Simulation summary

Formula; Symmetry; System; Functional; K0 [GPa]; lab value
Ni4DyAs2; P42/mnm, No. 136; -; r2SCAN meta-GGA; 162; -
Mn24GeSi7O32F16; Cm, No. 8; -; r2SCAN+U; 116; -
Hg2GeSe4; I-4, No. 82; -; r2SCAN+rVV10; 39; -
kononovite (NaMgSO4F); -; -; r2SCAN meta-GGA; 67; -
AuSbTe; C2/c; -; r2SCAN meta-GGA; 26; -
Cr5CsS8; C2/m, No. 12; -; r2SCAN meta-GGA; 64; -
La5Nb2O12; C2/m; -; r2SCAN meta-GGA; 141; -
IrMoTi2; Fm-3m, No. 225; -; r2SCAN+rVV10; 226; -
Ta3ZrC4; I4/mmm, No. 139; -; r2SCAN meta-GGA; 312; -
Lu2CaO4; Pnma, No. 62; -; r2SCAN+rVV10; 126; -
ZnGeO3; C2/c; -; r2SCAN meta-GGA; 103; -
monoclinic MoY2O6; -; -; r2SCAN+U; 127; -
magnesium acetylide; P42/mnm, No. 136; -; r2SCAN+rVV10; 85; -
SnSi3; P-4m2, No. 115; -; r2SCAN+rVV10; 80; -
AuBi24Sb7S48; P1, No. 1; -; r2SCAN+rVV10; 30; -
MoBiO4; P21/c, No. 14; -; r2SCAN+rVV10; 88; -
CsSnSe3; P-1; -; r2SCAN+rVV10; 22; -
tetragonal potassium azide; -; -; r2SCAN+rVV10; 27; bulk modulus 18.6 GPa (powder, X-ray equation of state)
zinc-blende InP; F-43m; -; r2SCAN meta-GGA; 68; bulk modulus 71 GPa (cubic)
TiS3; P21/m; no spin; r2SCAN+rVV10; 44; -
ReNb2Ta3; Cmmm, No. 65; -; r2SCAN meta-GGA; 217; -
Ni5Cu6; C2/m; -; r2SCAN meta-GGA; 186; -
Ti4SiC2; Cmcm, No. 63; -; r2SCAN meta-GGA; 189; -
Fe2Sr3O7; I4/mmm, No. 139; -; r2SCAN+U; 139; -
GaWTi2; Fm-3m, No. 225; -; r2SCAN meta-GGA; 170; -
Pd4Ni; I4/mmm, No. 139; -; r2SCAN meta-GGA; 187; -
NaZr3N4; R-3m; -; r2SCAN meta-GGA; 157; -
chalcopyrite CuInS2; I-42d; -; r2SCAN+rVV10; 77; bulk modulus 75 GPa
Rh2ThPr; Amm2, No. 38; -; r2SCAN meta-GGA; 101; -
Sc7Hf16VN16; Fmmm; -; r2SCAN meta-GGA; 179; -
Sn2GaNb5; I4/mcm, No. 140; -; r2SCAN+rVV10; 172; -
AlGe; Pbca, No. 61; -; r2SCAN meta-GGA; 67; -